Compound  Symmetry  Case  Functional  Remark  Result  lab value
Cr2 K3 P3 S12  P2_1/c  -  DFT-PBE  it relaxed far from the starting structure  calculated band gap 1.68 eV  -
rutile magnesium difluoride  -  -  DFT (LDA)  -  highest phonon at Γ with LO-TO splitting 633 cm⁻¹  -
Cs1 Gd1 Te3 Zn1  Cmcm  -  r2SCAN0  -  calculated band gap 3.09 eV  band gap = 2.13 eV (single crystal, single-crystal optical absorption)
ReO3-type scandium(III) fluoride  -  r²SCAN-relaxed geometry  r2SCAN with independent particles and G0W0's gap, where absorption reaches 1 per μm  by direct transitions alone, 0.52 eV above the indirect gap  calculated optical gap 12.21 eV  -
α-Zr  P63/mmc  -  vdW-DF-cx  -  lattice constant a 3.190 Å; lattice constant c 5.118 Å  a = 3.23, c = 5.14 Å (hcp, 298 K)
Re2P  Pnma  -  vdW-DF3-opt2  -  isotropic shear modulus 189 GPa; isotropic Young's modulus 470 GPa; isotropic Poisson's ratio 0.245; elastic constant C11 644 GPa; elastic constant C12 208 GPa; elastic constant C13 195 GPa  -
CsCl-type zirconium cobalt  -  -  revTPSS  -  energy of formation -0.30 eV/atom  formation enthalpy = -71.6 kJ/mol, or -0.371 eV/atom (298 K, direct synthesis calorimetry)
skutterudite PrRu4P12  -  -  BLYP  -  lattice constant a 8.260 Å  a = 8.052 Å (filled skutterudite)
rock-salt lead monoselenide  Fm-3m  -  vdW-DF-cx  -  energy of formation -0.55 eV/atom  formation enthalpy = -102.9 kJ/mol (298 K)
cyanospinel potassium cadmium cyanide  -  -  vdW-DF-cx  -  calculated least direct gap 6.07 eV  -
Heusler Ru2HfSn  -  -  hybrid DFT (HSE06)  -  calculated band gap 0.36 eV  -
cubic europium titanium oxide  -  -  r2SCAN0  -  bulk modulus 209 GPa  bulk modulus = 180.9 GPa (cubic perovskite, powder, 300 K, high-pressure x-ray diffraction)
antifluorite Rb2S  Fm-3m  -  rVV10  -  energy of formation -1.11 eV/atom  formation enthalpy = -1.203 eV/atom (298 K)
LiClO4  Pnma  on the r2SCAN structure  RPA  -  cohesive energy 2.62 eV per atom  -
Cs2 Hg3 S4  Ibam  -  revTPSS  -  lattice constant a 6.283 Å; lattice constant b 11.760 Å; lattice constant c 14.567 Å  a = 6.278, b = 11.601, c = 14.431 Å (293 K, diffraction, on the paper's own axes)
Eu1 Ge1 Li2 S4  I-42m  -  HSE06+D3  -  energy of formation -1.46 eV/atom  -